DFT results

Cu2MgSnS4 (Pmn21) by HSE06 => calculated band gap 1.54 eV [experimental value: Cu2MgSnS4 (I-42m): band gap 1.6 eV]
rubidium hexafluorogermanate (P3̄m1, #164) by r²SCAN+rVV10 => calculated band gap 7.29 eV
LaCuZnP₂ (P3m1, #156) by HSE06 => calculated band gap 0.49 eV
Ba₂SbI (R3̄m, #166) by r²SCAN+rVV10 => calculated band gap 1.20 eV
K₄BeBi₂ (R3̄m, #166) by HSE06 => calculated band gap 1.11 eV
lithium zinc phosphide (P6₃mc, #186) by r2SCAN => calculated band gap 1.66 eV [experimental value: LiZnP (half-Heusler, F-43m): band gap 2.04 eV]
YPtSb (F-43m) by HSE06 => calculated band gap 0.87 eV [experimental value: band gap 0.16 eV (high-temperature resistivity)]
Nb4NiSi (P4/mcc) by r2SCAN => calculated band gap 0.00 eV [experimental value: band gap 0 eV (a metal, no gap)]
hexagonal disodium carbonate by HSE06 => calculated band gap 4.99 eV
RbLuTe₂ (R3̄m, #166) by r²SCAN+rVV10 => calculated band gap 1.64 eV
Cs2TlAlF6 (Fm-3m) by HSE06 => calculated band gap 6.78 eV
YPd₂Al (Fm3̄m, #225) by r2SCAN => calculated band gap 0.00 eV
dipotassium hexafluorostannate (P3̄m1, #164) by r2SCAN => calculated band gap 6.43 eV